Simulation summary

PbCuScTe<sub>3</sub> (space group Cmcm, No. 63) / r²SCAN+rVV10 / density ρ 7.20 g/cc / formation energy with respect to competing phases 23 meV atom⁻¹ / energy of cohesion 3.92 eV per atom
Ba<sub>5</sub>Bi<sub>6</sub> (space group Fdd2, No. 43) / hybrid DFT (HSE06) / calculated band-gap energy 0.79 eV
CaAlO(BO<sub>3</sub>) (space group Cccm, No. 66) / hybrid DFT (HSE06) / calculated E<sub>g</sub> (direct) 6.30 eV
Ga<sub>2</sub>MoO<sub>6</sub> (110) (space group P4<sub>2</sub>/mnm, No. 136) / DFT (r2SCAN) / surface energy γ 0.57 J/m²
monoclinic ZnAs<sub>2</sub> / PBEsol, with the gap widened to HSE06's / electronic part of the relative permittivity after widening the bandgap to that of HSE06 12.3 / total (electronic + ionic) dielectric constant with the gap shifted to that of HSE06 14.2
PaCoGe (space group P63mc) / DFT (r2SCAN) / lattice thermal conductivity along the a axis at 300 K from the Boltzmann transport equation with r2SCAN 1.89 W m⁻¹ K⁻¹ / r2SCAN lattice thermal conductivity κ<sub>L</sub> in the b direction at 300 K from the phonon Boltzmann equation 1.89 W m⁻¹ K⁻¹ / c-axis lattice thermal conductivity at 300 K from the Boltzmann transport equation with r2SCAN 2.52 W m⁻¹ K⁻¹ / mean free path above which phonons carry half of the heat at 300 K (Boltzmann transport, r²SCAN) 9.9 nm / isotopically pure average lattice thermal conductivity at 300 K (r2SCAN, BTE) 2.11 W m⁻¹ K⁻¹ / r2SCAN BTE 4ph share of heat-carrying phonon scattering at T = 300 K 9.0 %
Nb5SiSb2 (space group Cmcm) / r²SCAN+rVV10 / density ρ 8.29 g/cc / formation energy with respect to competing phases 178 meV atom⁻¹ / energy of cohesion 5.87 eV per atom / D(E<sub>F</sub>) 0.57 per eV per atom
Ba<sub>4</sub>PbBi<sub>2</sub>SbO<sub>12</sub> (space group R-3, No. 148) / DFT (r2SCAN) / reflectance contrast between polarisations at 555 nm 4 points
Ba<sub>2</sub>ScSbO<sub>6</sub> (space group Fm-3m, No. 225) / DFT (r2SCAN) / density ρ 6.42 g/cc / formation energy with respect to competing phases -126 meV atom⁻¹ / energy of cohesion 5.72 eV per atom; vs experiment: Ba2ScSbO6 (tetragonal): density 6.54 g/cm³
As2S (space group Cmcm), (010) surface / r²SCAN+rVV10 / ionisation energy 4.66 eV
Pd4Pt16As5Se11 (space group P1) / DFT (r2SCAN) / density ρ 11.86 g/cc / formation energy with respect to competing phases 33 meV atom⁻¹ / energy of cohesion 4.52 eV per atom / D(E<sub>F</sub>) 0.35 per eV per atom
Li<sub>3</sub>Y<sub>4</sub>MgSn<sub>4</sub>Bi<sub>4</sub> (space group Amm2, No. 38) / r²SCAN+rVV10 / magnetization M 0.00 Bohr magnetons per atom
Cu<sub>2</sub>(NH<sub>3</sub>)<sub>4</sub>SO<sub>4</sub> (space group I-4, No. 82) / r²SCAN+U / formation energy per atom -0.67 eV per atom
Th<sub>2</sub>CdP<sub>2</sub>O<sub>2</sub> (space group P-4m2, No. 115) / DFT (r2SCAN) / density ρ 8.14 g/cc / formation energy with respect to competing phases 4 meV atom⁻¹ / energy of cohesion 6.00 eV per atom
Mg6Zn2NiO9 (space group P-3m1), (10-16) surface / DFT (r2SCAN) / surface energy γ 1.04 J/m²
Ba7Hg2Zn4Hf4O21 (space group I-4m2) / DFT (r2SCAN) / magnetization M 0.00 Bohr magnetons per atom
Mn<sub>5</sub>FeGa<sub>2</sub> (space group P-4m2, No. 115) / DFT (r2SCAN) / bulk modulus K 110 GPa
Hf<sub>4</sub>N<sub>5</sub> (space group I4/m, No. 87) / DFT (r2SCAN) / volume 12.6 Å3/atom
Ac<sub>5</sub>HgCI (space group I4mm, No. 107) / DFT (r2SCAN) (remark: the magnetic order is undecided) / magnetization M 0.08 Bohr magnetons per atom
AlVWO<sub>6</sub> (space group Cmmm, No. 65) / r²SCAN+U / density ρ 6.51 g/cc / formation energy with respect to competing phases 14 meV atom⁻¹
double perovskite Ba<sub>2</sub>InTaO<sub>6</sub> / DFT (r2SCAN) / calculated band-gap energy 4.80 eV
CsRu(CN)3 (space group I-43m) / r²SCAN+rVV10 / volume 17.5 Å3/atom
HfSiO4 (space group I41/amd), temperature: 300 / DFT (r2SCAN) / c-axis lattice thermal conductivity at 300 K from the Boltzmann transport equation with r2SCAN 21.63 W m⁻¹ K⁻¹; vs experiment: thermal conductivity 13.3 W/(m K) (polycrystal, 97.6% dense, 303 K, laser flash and hot disk)
CuSbTeSe (space group P21/m) / hybrid DFT (HSE06) / calculated E<sub>g</sub> (direct) 1.10 eV / calculated electronic band gap E<sub>g</sub> with SOC included 0.77 eV / density ρ 6.06 g/cc / formation energy with respect to competing phases 8 meV atom⁻¹